Q: What does PBE give for W2Ag (P-3m1, #164)?
A: The density ρ is 15.97 g cm⁻³, the average nearest-neighbor distance ⟨d_NN⟩ is 2.656 angstrom, the a is 4.637 angstrom, the length of lattice vector c is 2.656 angstrom and the mean distance between the tungsten site and the 14 closest atoms is 2.966 angstrom.

Task: estimate the GW (G0W0@PBE) result for rock-salt CaSe (Fm-3m).
Answer: theoretical minimum direct energy gap 4.694 eV
In experiments on it, the smallest direct gap is 4.9 eV (NaCl structure, 2 K, at X).

Q: What does optB88-vdW give for bcc Ta?
A: The electronic DOS in a window of about ±0.2 eV centered on the Fermi energy is 1.372 states/eV per atom, the Fermi-surface average of v_F is 5.883 10⁵ m/s, the Hill shear modulus is 65.09 GPa, the aggregate Young's modulus Y (VRH) is 176.2 GPa, the c11 is 273.8 GPa and the c12 is 163.9 GPa.
Experimentally, Ta (Im-3m) has a shear modulus of 68.9 GPa (fiber), a Young's modulus of 188 GPa (bcc), a C11 of 262 GPa (single crystal, 298 K) and a C12 of 157 GPa (cubic, single crystal, 298 K, adiabatic).

Q: What does LDA give for ZrC (F-43m, #216) (constrained to the SnC lattice)?
A: The compression modulus is 165 GPa.
As measured, unstrained ZrC (NaCl type (B1), Fm-3m) has a bulk modulus of 214.2 GPa (298 K, sample density 6.118 g/cm3).

Task: estimate the optB88-vdW result for Mo2STe3 (Imm2) (-0.5% biaxial strain in the (010) plane).
Answer: average volume per atom 25.3 Å³/atom

Task: estimate the mBJ result for theta-Al2O3.
Answer: CBM effective mass 0.43 mₑ

Q: What does SevenNet-0 (machine-learned potential) give for Sr2HfRuO6 (P4/mmm, #123)?
A: The E_form is -2.57 eV atom⁻¹.

Task: estimate the PBE result for InAl5Sb6 (P31m, #157) (remark: doubtful).
Answer: static dielectric constant 14.0

Task: estimate the PET-OMAD-S (machine-learned potential) result for CdZn2O3 (P63mc).
Answer: lowest Γ-point phonon frequency excluding acoustic modes (imaginary reported as negative) 29.72 cm^-1

Q: What does PBE0+D3(BJ)-ATM give for ordered Al0.5Ga0.5VSe4 (C2, #5)?
A: The theoretical bandgap is 1.59 eV.

Q: What does PBEsol give for W4VN5 (I4/m) (at 1.5 GPa)?
A: The spin polarisation in the vicinity of the Fermi level is 54.47 %.

Q: What does r2SCAN give for anduoite (RuAs2) (under an applied pressure of 16 GPa)?
A: The average volume per atom is 15.5 Å³/atom.
Experimentally, RuAs2 (Pnnm) at ambient pressure has a volume of 16.61 Å³/atom (diffraction).